MgIrLi2 (Fmmm) was studied in PET-OMAD-S (machine-learned potential), where its volume equals 14.3 Å³/atom.
W2Pd12InGa (I4/mmm) was studied in PET-OMat-S (machine-learned potential), where its volume equals 15.5 Å³/atom.
Within DFT (PBEsol), orthorhombic SrAsF (No. 63) (remark: doubtful: it relaxed to a cell whose proportions differ from the given one's by over 8%) is found to have a volume of 20.1 Å³/atom.
hexagonal Sc2NbB6 (No. 191) was studied in OFR2, where its volume equals 9.6 Å³/atom.
Within DFT (PBEsol), trigonal Ga6N3PAs2 (No. 157) is found to have a volume of 16.2 Å³/atom.
triclinic CrCoTe2Br2 (No. 2) was studied in rVV10, where its volume equals 25.3 Å³/atom.
orthorhombic MgHfTiO5 (No. 36) was studied in DFT (PBEsol), where its volume equals 12.2 Å³/atom.
Within hybrid DFT (HSE06), trigonal Ba3As2O2Se6 (No. 164) is found to have a volume of 29.3 Å³/atom.
RuB2 (Pmmn) was studied in DFT (r2SCAN), where its volume equals 9.0 Å³/atom. Experimentally, it has a volume of 8.97 Å³/atom (diffraction).
Within PET-OMat-S (machine-learned potential), monoclinic Hf3Ni2Si4 (No. 12) is found to have a volume of 15.1 Å³/atom.
Within hybrid DFT (HSE06), monoclinic InGaTe3 (No. 14) is found to have a volume of 35.0 Å³/atom.
Within DFT (PBEsol), orthorhombic TlFeBr3 (No. 62) is found to have a volume of 26.1 Å³/atom.
ScZr4In5 (P4/mmm) was studied in DFT (r2SCAN), where its volume equals 22.0 Å³/atom.
tetragonal TiTa4W5 (No. 123) was studied in DFT (r2SCAN), where its volume equals 16.6 Å³/atom.
triclinic NaInP (No. 2) was studied in DFT (r2SCAN), where its volume equals 25.2 Å³/atom.
tetragonal Cu2InAlTe4 (No. 82) was studied in DFT (PBEsol), where its volume equals 28.2 Å³/atom.